{"compound": "chalcopyrite TlCuSe2", "method": "HSE06", "E_f [eV atom⁻¹]": -0.33, "observed": "formation enthalpy -98 kJ/mol (at 298 K, by electromotive force measurements)"}
{"compound": "cubic pyrochlore Cd2Re2O7", "method": "PBE", "E_f [eV atom⁻¹]": -1.34}
{"compound": "Li2MoO3(TeO3)", "space_group": "P2_1/c", "method": "PBE", "E_f [eV atom⁻¹]": -1.80}
{"compound": "cubic perovskite TlMnCl3", "space_group": "Pm-3m", "method": "vdW-DF-cx", "E_f [eV atom⁻¹]": -1.18}
{"compound": "NaCl-type silver(I) fluoride", "method": "MACE-MPA-0 (a learned potential that was trained on PBE), at its own relaxed structure and not DFT's", "E_f [eV atom⁻¹]": -0.95, "observed": "formation enthalpy -205 kJ/mol (at 298 K, from a thermochemical table)"}
{"compound": "B35 iron germanide", "method": "r2SCAN+rVV10", "E_f [eV atom⁻¹]": -0.01}
{"compound": "D023 hafnium trialuminide", "method": "vdW-DF2", "E_f [eV atom⁻¹]": -0.38, "observed": "formation enthalpy -148 kJ/mol (give or take 0.021, at 300 K, by direct drop calorimetry)"}
{"compound": "monoclinic CuO", "space_group": "C2/c", "method": "HSE06+D3", "E_f [eV atom⁻¹]": -0.65, "observed": "formation enthalpy -157.3 kJ/mol, or -0.8152 eV/atom (tenorite, 298 K)"}
{"compound": "strontium gold silicide SrAuSi3", "space_group": "I4mm", "method": "revTPSS", "E_f [eV atom⁻¹]": -0.41}
{"compound": "marcasite-type ruthenium diarsenide", "method": "HSE06+D3", "E_f [eV atom⁻¹]": -0.65}
{"compound": "strontium cadmium antimonide SrCd2Sb2", "space_group": "P-3m1", "method": "PBE+D3", "E_f [eV atom⁻¹]": -0.49}
{"compound": "rhombohedral boron carbide", "method": "r2SCAN-L", "E_f [eV atom⁻¹]": -0.05, "observed": "formation enthalpy -17.1 kcal/mol (298 K)"}